{"compound": "Sc5As4Se", "space_group": "C2/m, no. 12", "system": "Bi_As defect (site 2 of 2), 1 in 12", "method": "PBEsol", "D(E) averaged from about 0.4 eV below to about 0.4 eV above EF [states/eV per atom]": 0.242}
{"compound": "La2PtGa", "space_group": "P21/m", "system": "neutral Ga vacancy, 32-atom cell", "method": "r2SCAN", "avg. 1NN radial relaxation around the defect (+ outward, − inward) [Å]": 0.103, "largest host-atom relaxation distance [Å]": 0.105}
{"compound": "BaLaPSe", "space_group": "R3m, no. 160", "method": "HSE06", "Hill-averaged shear modulus GH [GPa]": 32.65, "isotropic Young's modulus in the Voigt–Reuss–Hill (VRH) scheme [GPa]": 81.44, "c11 [GPa]": 95.85, "c12 [GPa]": 29.28, "c13 [GPa]": 35.65, "c33 [GPa]": 90.39}
{"compound": "Sr3In3Sn2GeH3", "space_group": "R3, no. 146", "method": "r2SCAN", "cell volume per atom [Å³ per atom]": 23.8}
{"compound": "LaCuHf2N4", "space_group": "Cmcm, no. 63", "method": "PBEsol", "cell volume per atom [Å³ per atom]": 12.4}
{"compound": "Nb4Sn3", "space_group": "I4/mmm, no. 139", "system": "neutral Va_Nb defect (10-fold site), 35-atom cell", "method": "r²SCAN+SOC", "D(E) averaged from about 0.4 eV below to about 0.4 eV above EF [states/eV per atom]": 0.546}
{"compound": "RuCuAl2", "space_group": "Fm-3m, no. 225", "system": "(110) surface plane, 8.4 Å film", "method": "vdW-DF-C09", "D(E) averaged from about 0.2 eV below to about 0.2 eV above EF [states/eV per atom]": 0.409}
{"compound": "Fe5SiGe2", "space_group": "I4/mmm", "method": "PBEsol", "formation energy per atom [eV per atom]": -0.25}
{"compound": "Al2O3", "space_group": "Pbcn", "system": "Mo substituting for Al, 12.5% Mo", "measured": "undoped Al2O3 (alpha (corundum), R-3c): optical gap = 8.7 eV (optical absorption)", "method": "HSE06", "computed maximum gap around the Fermi energy [eV]": 3.672, "computed highest occupied to lowest unoccupied eigenvalue gap [eV]": 3.672, "net spin magnetic moment per cell [Bohr magnetons]": 3}
{"compound": "NiAs-type aluminum phosphide", "method": "mBEEF", "D(E) averaged from about 0.4 eV below to about 0.4 eV above EF [states/eV per atom]": 0.157}
{"compound": "HfIrGe", "space_group": "Pnma, no. 62", "system": "(100) surface plane, 12.9 Å film", "method": "LDA", "D(E) averaged from about 0.2 eV below to about 0.2 eV above EF [states/eV per atom]": 0.445}
{"compound": "Sc2AsS", "space_group": "R-3m, no. 166", "system": "(11-20) surface plane, 9.3 Å film", "method": "HSE06", "computed electronic band gap [eV]": 0.00}
{"compound": "GaAlNAs", "space_group": "Pmn2_1, no. 31", "system": "(100) surface plane, 8.7 Å film", "method": "HSE06", "computed minimum direct band gap [eV]": 2.138}
{"compound": "Bi2InSbSTe5", "space_group": "Pm, no. 6", "method": "r²SCAN+D3(BJ)", "mh* (harmonic average over directions) [m_e]": 0.257}
{"compound": "Y2Ni3", "space_group": "Cmce, no. 64", "method": "MS0", "remark": "doubtful: it includes the strain energy of another functional's geometry", "formation energy per atom [eV per atom]": -0.37}
{"compound": "CaLaRh4In2", "space_group": "P-6m2, no. 187", "system": "(11-20) surface plane, 9.1 Å film", "method": "PBEsol", "WF [eV]": 3.61}
{"compound": "TaNb2C2", "space_group": "R-3m, no. 166", "system": "(11-20) surface plane, 9.4 Å film", "method": "HSE06", "D(E) averaged from about 0.2 eV below to about 0.2 eV above EF [states/eV per atom]": 0.478}
{"compound": "Zr2NbIn", "space_group": "P4/mmm, no. 123", "system": "(110) surface plane, 9.9 Å film", "method": "LDA (VWN)", "remark": "doubtful: it includes the strain energy of another functional's geometry", "γ_surf [J m⁻²]": 1.83}
{"compound": "Hf5AlPb2", "system": "(101)-oriented film, about 7 Å thick, with Ge for the outermost Pb", "method": "r2SCAN", "D(E) averaged from about 0.2 eV below to about 0.2 eV above EF [states/eV per atom]": 0.856}
{"compound": "MgCd4S2Te3", "space_group": "R3m", "system": "(11-20) surface, 6.6 Å film", "method": "r2SCAN", "γ_surf [J m⁻²]": 0.32}
{"compound": "Ti2Ni", "space_group": "I4/mmm, no. 139", "system": "(101) surface plane, 14.2 Å film", "method": "PBEsol", "γ_surf [J m⁻²]": 2.48}
{"compound": "In3Ga3AlSb7", "space_group": "P1, no. 1", "system": "neutral In_i defect, 28-atom cell, from the pure elements", "method": "MS-PBEl", "remark": "doubtful: it includes the strain energy of another functional's geometry", "ΔEf [eV]": 1.59}
{"compound": "ordered Zr0.5Ti0.5Si2", "space_group": "Pmma, no. 51", "method": "HSE06", "remark": "doubtful: it includes the strain energy of another functional's geometry", "formation energy per atom [eV per atom]": -0.64}
{"compound": "TiIr2RhAl4", "space_group": "R-3m, no. 166", "method": "PBEsol", "remark": "not the ground state", "D(E) averaged from about 0.2 eV below to about 0.2 eV above EF [states/eV per atom]": 0.704, "degree of spin polarisation around EF [%]": 33.98, "Hill-averaged shear modulus GH [GPa]": 69.75, "isotropic Young's modulus in the Voigt–Reuss–Hill (VRH) scheme [GPa]": 187.0, "c11 [GPa]": 315.3, "c12 [GPa]": 160.6}
{"compound": "RuNi3Al4", "space_group": "P4/mmm, no. 123", "system": "(110) surface plane, 10.4 Å film", "method": "r2SCAN", "computed electronic band gap [eV]": 0.00}
{"compound": "Mo3WCr9", "space_group": "R3m, no. 160", "method": "PBEsol", "formation energy per atom [eV per atom]": 0.10}
{"compound": "NbSe2Br2", "space_group": "C2/m, no. 12", "system": "P_Se defect (site 1 of 2), 1 in 20", "method": "r²SCAN+D3(BJ)", "substitution energy [eV]": 0.71}
{"compound": "Gd2Au2Sn", "space_group": "P4/mbm, no. 127", "system": "(100) surface plane, 3.9 Å film", "method": "r2SCAN", "remark": "doubtful", "D(E) averaged from about 0.2 eV below to about 0.2 eV above EF [states/eV per atom]": 0.551}
{"compound": "Sc4CuAu3Ga4", "space_group": "Pm, no. 6", "method": "PBEsol", "cell volume per atom [Å³ per atom]": 17.4}
{"compound": "Hf3Co6B3Si2Ge", "space_group": "Fmm2, no. 42", "method": "HISS", "D(E) averaged from about 0.4 eV below to about 0.4 eV above EF [states/eV per atom]": 0.223, "mixing energy relative to HfCo2BSi and HfCo2BGe in the I4mm structure [meV/atom]": 2.911}
{"compound": "FeCo2B", "system": "(010)-oriented film, about 10 Å thick, with Pd for the outermost Co", "method": "PBEsol", "mean NN distance [Å]": 2.037, "thickness excluding van der Waals radii [Å]": 9.298, "nearest-neighbour distance from a substitution site to the rest of the slab [Å]": 2.094}
{"compound": "MoIrAl", "space_group": "Imma", "method": "PET-OMat-S (machine-learned potential)", "K0 [GPa]": 218}